Relaxed structures from a DFT study of SiGe (F-43m) with Mg on 6.25% of the Ge sites (1.5×10²¹ cm⁻³); ordered alloy, periodic array of neutral dopants, at the undoped r2SCAN lattice

They can include metastable forms, forms that only their symmetry keeps from distorting, and reference structures, such as a clean host or a free molecule. Many lattices were held, and may come from another functional.

A doped cell (Ge15MgSi16, net moment 0.9 μB), relaxed in r2SCAN on the undoped crystal's lattice:
{"group": "I-43m", "cell": {"a": 11.094}, "sites": [["Ge", "6b", 0, 0, 0.5], ["Ge", "24g", 0.0006, 0.2518, 0.2518], ["Mg", "2a", 0, 0, 0], ["Si", "8c", 0.1323, 0.1323, 0.1323], ["Si", "24g", 0.1236, 0.1236, 0.6254]]}
